DFT results

Formula & Symmetry & System & Theory & Remark & Ionization potential (IP) [eV] & measured \\
\hline
monoclinic CdSbS2Br (010) surface & C2/m & film thickness 7.8 Å & HSE06@PBE & - & 6.60 & - \\
ZrO2 & Pca21 & (010) surface, 5.1 Å film & LDA & - & 7.36 & - \\
trigonal InAl2As3 (11-20) surface & P3m1 & film thickness 8.2 Å & WC & - & 5.12 & - \\
cubic sodium thioantimonate (001) surface & - & film thickness 7.1 Å & LDA & - & 6.43 & - \\
Mg3P2 & P-3m1 & (11-20) surface, 10.3 Å film & LAK & - & 4.63 & - \\
3R-molybdenum disulfide & R3m & atomically thin sheet, 3-layer stack & LDA & doubtful & 5.55 & MoS2 (2H monolayer, P63/mmc): ionisation energy 6.02 eV (monolayer, UPS) \\
rhombohedral Pb4GeSeTe4 (11-20) surface & R3m & film thickness 4.4 Å & PBE & - & 4.64 & - \\
monoclinic ordered Sb2Se1.5Te1.5 & Pm & atomically thin sheet, 3-layer stack & PBE+D3 & doubtful & 5.17 & - \\